First-principles data

1. willemite-II Si₃N₄ (space group I-43d, cubic): revPBE volume 9.9 A^3/atom [measured: Si3N4 (P63/m): volume = 10.39 Å³/atom (150 K, diffraction)]
2. chalcopyrite CuAlSe2 (space group I-42d): PET-OMat-S (machine-learned potential) volume 22.2 A^3/atom [measured: volume = 21.54 Å³/atom (diffraction)]
3. Hf2ZrTiO8 (space group P2), -2% biaxial strain in the (001) plane: PET-MAD-S 1.6 (machine-learned potential) volume 13.3 A^3/atom
4. Ga₂NP (space group P-4m2, tetragonal): DFT-PBEsol elastic constant C44 84.31 GPa, Hill-averaged Poisson ratio 0.263, empirically estimated Vickers hardness 10.06 GPa, polycrystalline P-wave velocity 6.448 km/s, shear sound speed (polycrystalline) 3.657 km/s, ΘD (elastic) 486.9 K
5. K₂WCl₆ (space group Fm-3m, cubic): DFT-PBEsol volume 25.2 A^3/atom
6. AlGaP₂ (space group P-4m2, tetragonal): PBE+D3(BJ) volume 20.2 A^3/atom
7. BaCaZr₂O₆ (space group Imm2, orthorhombic): PBE0 calculated lowest direct bandgap 6.008 eV
8. Li₆PBi (space group P-6m2, hexagonal): DFT-PBE volume 18.0 A^3/atom
9. Sc₂Zr₂Al₃ (space group P6/mmm, hexagonal): DFT-PBEsol formation enthalpy -0.42 eV/atom
10. BaSi (space group Cmcm, orthorhombic): PET-OMat-S (machine-learned potential) lowest optical phonon frequency at Γ (imaginary shown as negative) 72.45 cm-1
11. HfGeO₄ (space group P321, trigonal), under 0.5 GPa pressure: DFT-PBEsol volume 21.0 A^3/atom [measured: HfGeO4 (I41/a) at ambient pressure: volume = 10.34 Å³/atom (diffraction)]
12. KLaTi₂O₆ (space group Amm2, orthorhombic): DFT-PBE average electron effective mass 0.98 mₑ
13. W3MoO12 (space group P4), -3% biaxial strain in the (100) plane: PET-OMat-S (machine-learned potential) volume 13.5 A^3/atom
14. B1 ZnS: PBE+D3(BJ) (remark: doubtful: it includes the strain energy of another functional's geometry) energy relative to the P3m1 phase 249.1 meV per atom
15. Mn₂OSe (space group R-3m, rhombohedral): DFT-PBEsol formation enthalpy -0.62 eV/atom
16. Ge₃N₄ (space group P31c, trigonal): HSE06@PBE calculated lowest direct bandgap 3.735 eV
17. LaRhO₃ (space group R-3c, rhombohedral): MACE-MPA-0 (machine-learned potential) volume 12.8 A^3/atom [measured: LaRhO3 (Pnma): volume = 12.43 Å³/atom (294 K, diffraction)]
18. rock-salt AlAs (space group Fm-3m): GFN1-xTB (tight binding) volume 16.6 A^3/atom [measured: AlAs (F-43m): volume = 22.67 Å³/atom (diffraction)]
19. Pt2GeSi (space group Pmma), +1% biaxial strain in the (001) plane: DFT (r2SCAN) volume 15.5 A^3/atom
20. AlPS₂Te₂ (space group C2, monoclinic), under biaxial strain of +3% in the (001) plane: hybrid DFT (HSE06) calculated electronic band gap 1.04 eV
21. LaAgO2 (space group R-3m): DFT-PBEsol (remark: without LO-TO splitting) maximum zone-center phonon frequency (no LO-TO splitting) 580 cm-1
22. α-quartz SiO₂, -1.5% biaxial (0001) strain at constant perpendicular cell length: DFT-PBEsol calculated electronic band gap 5.82 eV [measured: unstrained SiO2 (quartz, P3121): band gap = 9.0 eV (approximate)]
23. zincblende SiSn: optB88-vdW mh* (harmonic average over directions) 0.059 mₑ, arithmetic mean of the Voigt and Reuss shear moduli 37.77 GPa, polycrystalline Young's modulus (Hill) 91.28 GPa, elastic constant C11 89.25 GPa, elastic constant C12 33.59 GPa
24. LiRhSc₂ (space group Fm-3m, cubic): PET-OMAD-S (machine-learned potential) arithmetic mean of the Voigt and Reuss shear moduli 27.05 GPa, polycrystalline Young's modulus (Hill) 73.63 GPa, elastic constant C11 134.2 GPa, elastic constant C12 65.46 GPa, elastic constant C44 23.03 GPa, Hill-averaged Poisson ratio 0.361